Simulation summary

SnF2·H2O (Cm) by r2SCAN+rVV10 -> cell volume per atom 12.9 Å³ per atom
Na<sub>3</sub>V(SO<sub>4</sub>)<sub>3</sub> (R-3, rhombohedral) by DFT-r2SCAN -> cell volume per atom 12.2 Å³ per atom [measured: volume 12.47 Å³/atom (293 K, diffraction)]